MgHfTi2O7 in C2, neutral O-site vacancy (site 3 of 4), 33 atoms per supercell by DD-RSH-CAM → calculated energy gap between occupied and unoccupied states 3.998 eV
Ga2Te5 (digallium pentatelluride) in I4/m by HSE06 → calculated largest eigenvalue gap in the neighborhood of the Fermi level 1.688 eV, calculated energy gap between occupied and unoccupied states 1.688 eV; vs experimental value: Ga2Te5 (I4/m): smallest direct gap 1.36 eV (film, optical absorption corrected for scattering)
YAuCuSi2 in I-4m2, (100) surface plane, 6.1 Å thin film by r²SCAN → average nearest-neighbor distance ⟨dNN⟩ 2.514 angstrom, slab thickness between the outermost nuclei 4.513 angstrom, minimum atomic pair distance r_min 2.342 angstrom
CaPtAs in P-6m2, (11-20) surface plane, 4.2 Å thin film by SG4 → workfunction 3.53 eV